- BaCa<sub>2</sub>Hg<sub>4</sub> [Immm]: DFT (PBEsol) average volume per atom 28.4 Å³/atom
- IrAlO<sub>4</sub> [I4<sub>1</sub>md], external pressure of 10 GPa: DFT (PBEsol) average volume per atom 9.4 Å³/atom
- Nb: SCAN average volume per atom 17.8 Å³/atom; vs measured: volume 18.56 Å³/atom (diffraction)
- CdAsI [P21/m]: r2SCAN+D3(BJ) average volume per atom 33.7 Å³/atom